Computed values

V4MoAs3 in I4/mcm was studied in DFT-PBE, where its E_f equals -0.3 eV/atom. Cd4SnS3Te2 in I4mm, no. 107 was studied in DFT-r2SCAN, where its DOS near EF (about ±0.2 eV) equals 0.138 states/eV per atom. Within DFT-r2SCAN, a sheet of In2SSeTe (remark: doubtful) is found to have a work function Φ of 5.7 eV. TaVS5 in Pm (at 9 GPa) was studied in DFT-PBEsol, where its lattice parameter a equals 4.509 angstrom, its cell length b equals 3.442 angstrom, its c-axis lattice parameter equals 7.367 angstrom, its mass density equals 5.699 g/cm3, its average nearest-neighbor distance equals 2.265 angstrom and its d_min(S–first shell) equals 2.200 angstrom. Within MACE-MPA-0 (machine-learned potential), wurtzite MgS is found to have an elastic stiffness constant C44 of 20.45 GPa, a VRH Poisson's ratio of 0.342, a polycrystalline longitudinal elastic wave velocity vl of 6.310 km/s, a polycrystalline shear wave velocity of 3.089 km/s and an elastic-constant Debye temperature TD of 362.2 K. Within rev-vdW-DF2, Sn5Cu3O8 in P4mm (-1.5% biaxial strain in the (001) plane) is found to have a V/N of 16 Å³/atom. NbPtS2Se2 in P2/m, no. 10 was studied in DFT (LDA), where its DOS near EF (about ±0.2 eV) equals 0.647 states/eV per atom. Within DFT (LDA), AgPO2H2 in C2/m, no. 12 is found to have an average electron effective mass of 0.73 m0. Within RPBE, Hf6ZrN7 in C2/m, no. 12 is found to have a DOS near EF (about ±0.4 eV) of 0.310 states/eV per atom. Within PET-MAD-S 1.6 (machine-learned potential), Si2CN in R-3m, no. 166 is found to have an elastic stiffness constant C44 of 117.2 GPa, a VRH Poisson's ratio of 0.231, a polycrystalline longitudinal elastic wave velocity vl of 10.35 km/s, a polycrystalline shear wave velocity of 6.121 km/s and an elastic-constant Debye temperature TD of 983.0 K. Within DFT-PBE, BiGaO3 in C2/m (+0.8% uniaxial strain along [001]) is found to have a maximum first-shell O–neighbour separation r_max of 2.136 angstrom and an average lateral strain of -0.203 %. AuInAsCl in R3m was studied in DFT-PBEsol, where its mass density equals 6.280 g/cm3, its average nearest-neighbor distance equals 2.451 angstrom, its lattice parameter a equals 4.300 angstrom, its c-axis lattice parameter equals 20.91 angstrom and its average nearest-neighbor distance at the 4-coordinate Au site equals 2.713 angstrom. W2Mo2S3Se5 in P3m1, no. 156 (+1.5% equibiaxial strain in (0001), other strain components zero) was studied in GFN1-xTB (tight binding), where its average electron effective mass equals 0.89 m0. Within DFT-PBEsol, Na2SnTeO6 in R-3 is found to have an E_f of -1.6 eV/atom. 1T-TiSe2 in P-3m1, no. 164 was studied in PBE+D3(BJ), where its DOS near EF (about ±0.2 eV) equals 0.315 states/eV per atom, its average band velocity magnitude at EF equals 4.197 10⁵ m/s, its GH equals 31.18 GPa, its polycrystalline Young's modulus (Hill) equals 75.79 GPa, its elastic stiffness constant C11 equals 117.6 GPa and its elastic stiffness constant C12 equals 25.62 GPa. Measurements on it find a C11 of 120 GPa and a C12 of 42 GPa. Within DFT-r2SCAN, NiAs-type PtSn in P63/mmc (-3% uniaxial strain along [11-20]) is found to have a DOS near EF (about ±0.2 eV) of 0.348 states/eV per atom, an average band velocity magnitude at EF of 10.23 10⁵ m/s, a strain energy per atom of 4.935 meV/atom and a longitudinal stress in uniaxial tension (+) or compression (−) of -2.565 GPa. Ga4Al3P7 in R3m (R3m order with 43% unlike pairs) was studied in DFT-PBE, where its E_f equals -0.5 eV/atom. Within PET-OMat-S (machine-learned potential), NaAgSc2Te2Se2 in P4/mmm, no. 123 (under +5.4% shear between [110] and [001]) is found to have a strain energy per atom of 3.899 meV/atom and a shearing stress (τ) of 0.953 GPa. HfTiMo2Si8 in Pm was studied in DFT-PBEsol, where its V/N equals 14 Å³/atom. Within DFT-PBE, BaAl2TiO6 in R32, no. 155 is found to have a harmonic mean of the directional hole effective masses of 0.977 m0. Cd2SeTe in P3m1, no. 156 was studied in DFT-PBE, where its computed energy band gap equals 0.4 eV. Within DFT-PBEsol, Sr2AlNbO6 in I4/m, no. 87 is found to have an average electron effective mass of 0.87 m0. La3Fe5ZrO14 in P321, no. 150 was studied in DFT-r2SCAN, where its total magnetic moment per atom equals 0.2 μB/atom. Within DFT-PBE, Fe in I4/mmm, no. 139 (+1.6% uniaxial strain parallel to [100]) is found to have a total magnetic moment per atom of 0.0 μB/atom. In the lab, Fe (bct, I4/mmm) shows a saturation moment per atom of 2.2 μB (40 K, 0.8 nm film on MgO(001), Au capped, polarised neutron reflection).